Calculated properties

| Compound | Space group | experiment | Theory | Volume [Å³ per atom] |
|---|---|---|---|---|
| cubic manganese disulfide | Pa-3, No. 205 | - | rev-vdW-DF2 | 13.8 |
| wurtzite indium antimonide | P63mc, No. 186 | InSb (F-43m): volume 34.12 Å³/atom (diffraction) | TPSS | 36.0 |
| chalcopyrite zinc germanium arsenide | - | volume 22.40 Å³/atom (diffraction) | WC | 22.8 |
| trigonal Nb5Mn5Si6 | P31m, No. 157 | - | DFT (PBE) | 14.4 |